Formula  Space group  System  Functional  Calculated smallest direct gap [eV]  measured
rock-salt rubidium bromide  Fm-3m  ε = -3% along [001], all other strain components zero  HSE06@PBE  5.495  unstrained RbBr (Fm-3m): optical gap 6.6 eV (lowest absorption peak)
GeSi6  R3m  (0001) plane strained biaxially by +1%  TPSS  1.237  -